First-principles data

Cu₄Hg [#87] was studied in PET-OMat-S (machine-learned potential) (remark: without LO-TO splitting), where its highest-frequency Γ mode without LO–TO splitting equals 185 1/cm.
PbAu [#11] was studied in r²SCAN (remark: without LO-TO splitting), where its highest-frequency Γ mode without LO–TO splitting equals 98 1/cm.
Within r²SCAN, GaSc₂YN₄ [#25] (remark: without LO-TO splitting) is found to have a highest-frequency Γ mode without LO–TO splitting of 639 1/cm.
Within HSE06, FrOsF6 [R-3m] (-2% biaxial strain in the (10-10) plane) (remark: without LO-TO splitting) is found to have a highest-frequency Γ mode without LO–TO splitting of 693 1/cm.
Cu₂ZrY [#225] was studied in HISS (remark: doubtful; without LO-TO splitting), where its highest-frequency Γ mode without LO–TO splitting equals 193 1/cm.
Within r²SCAN, V6Mo3MnCr2 [Cmmm] (+1.2% uniaxial strain along [010]) (remark: without LO-TO splitting) is found to have a highest-frequency Γ mode without LO–TO splitting of 338 1/cm.
Ti₂NbHfC₄ [#65] was studied in PBEsol (remark: without LO-TO splitting), where its highest-frequency Γ mode without LO–TO splitting equals 777 1/cm.
calcium gallate (CaGa₂O₄) [#63] was studied in r²SCAN+D3(BJ)-ATM (remark: without LO-TO splitting), where its highest-frequency Γ mode without LO–TO splitting equals 712 1/cm.
Within r²SCAN, Cd3Zn3S2Se4 [P3m1] (remark: without LO-TO splitting) is found to have a highest-frequency Γ mode without LO–TO splitting of 320 1/cm.
Within HSE06, RhV [#65] (+0.8% [001] uniaxial strain) (remark: without LO-TO splitting) is found to have a highest-frequency Γ mode without LO–TO splitting of 366 1/cm.
Within optPBE-vdW, rock-salt tin selenide [#225] (-3% [111] uniaxial strain) (remark: without LO-TO splitting) is found to have a highest-frequency Γ mode without LO–TO splitting of 30 1/cm.
Within PBEsol, Sn₂CdPbSe₄ [#47] (shear strain of +1.12% between the [100] and [010] directions) (remark: without LO-TO splitting) is found to have a highest-frequency Γ mode without LO–TO splitting of 145 1/cm.
Within HSE06, GaInPSb [#156] (shear strain of +2.25% between the [0001] and [11̄00] directions) (remark: without LO-TO splitting) is found to have a highest-frequency Γ mode without LO–TO splitting of 334 1/cm.
Within PET-MAD-S 1.6 (machine-learned potential), GaIn₃Sb₄ [#25] (remark: without LO-TO splitting) is found to have a highest-frequency Γ mode without LO–TO splitting of 201 1/cm.
Sn₂CGe [#42] was studied in SevenNet-0 (machine-learned potential) (remark: without LO-TO splitting), where its highest-frequency Γ mode without LO–TO splitting equals 571 1/cm.
Within HSE06, Al₅As₃O₃ [#25] (remark: without LO-TO splitting) is found to have a highest-frequency Γ mode without LO–TO splitting of 1093 1/cm.
CuCd₄ [#139] (constrained to the Au₄Cu lattice) was studied in PBEsol (remark: without LO-TO splitting), where its highest-frequency Γ mode without LO–TO splitting equals 220 1/cm.
TlSbTeO₆ [#149] (+2% equibiaxial strain in (0001), other strain components zero) was studied in PBEsol (remark: without LO-TO splitting), where its highest-frequency Γ mode without LO–TO splitting equals 625 1/cm.
Within SG4, ScCuSe₂ [#122] (remark: without LO-TO splitting) is found to have a highest-frequency Γ mode without LO–TO splitting of 282 1/cm.
Within PBEsol, Zn₂Cd₂CaTe₅ [#44] (remark: without LO-TO splitting) is found to have a highest-frequency Γ mode without LO–TO splitting of 235 1/cm.
Within PET-OMAD-S (machine-learned potential), Cu3Au-type Ir₃V (remark: without LO-TO splitting) is found to have a highest-frequency Γ mode without LO–TO splitting of 183 1/cm.
Within HSE06, L12 FePt3 [Pm-3m] (+1.5% uniaxial strain along [110]) (remark: not the ground state; without LO-TO splitting) is found to have a highest-frequency Γ mode without LO–TO splitting of 190 1/cm.
CuAuAsO₄ [#82] was studied in PBEsol (remark: without LO-TO splitting), where its highest-frequency Γ mode without LO–TO splitting equals 713 1/cm.
SnPb₂SSe₂ [#164] (under biaxial strain of +1% in the (101̄0) plane) was studied in r²SCAN (remark: without LO-TO splitting), where its highest-frequency Γ mode without LO–TO splitting equals 201 1/cm.
Within PBEsol, InIr₂Ti [#225] (remark: without LO-TO splitting) is found to have a highest-frequency Γ mode without LO–TO splitting of 206 1/cm.
Within r²SCAN, Co₄Mn₃Ge₂ [#164] (remark: without LO-TO splitting) is found to have a highest-frequency Γ mode without LO–TO splitting of 294 1/cm.
In experiments on unstrained InNbO4 (P2/c), the highest zone-centre phonon is 817 cm⁻¹ (powder, Raman spectroscopy). indium niobate (InNbO₄) [#30] (under biaxial strain of +2.4% in the (001) plane) was studied in r²SCAN+D3(BJ) (remark: without LO-TO splitting), where its highest-frequency Γ mode without LO–TO splitting equals 821 1/cm.
Au₃SF₂ [#71] (+2.4% [100] uniaxial strain) was studied in HSE06+D3(BJ) (remark: without LO-TO splitting), where its highest-frequency Γ mode without LO–TO splitting equals 373 1/cm.
Within PBEsol, HfRb₂BrI₅ [#107] (constrained to the Cs₂HfBrI₅ lattice) (remark: without LO-TO splitting) is found to have a highest-frequency Γ mode without LO–TO splitting of 192 1/cm.
MgZr3 [I4/mmm] (-0.75% biaxial strain in the (001) plane) was studied in r²SCAN (remark: without LO-TO splitting), where its highest-frequency Γ mode without LO–TO splitting equals 273 1/cm.
Al₃Ga₂PdMg₃ [#189] was studied in HSE06 (remark: without LO-TO splitting), where its highest-frequency Γ mode without LO–TO splitting equals 297 1/cm.
Within r²SCAN, IrAlLi₂O₄ [#10] (remark: without LO-TO splitting) is found to have a highest-frequency Γ mode without LO–TO splitting of 623 1/cm.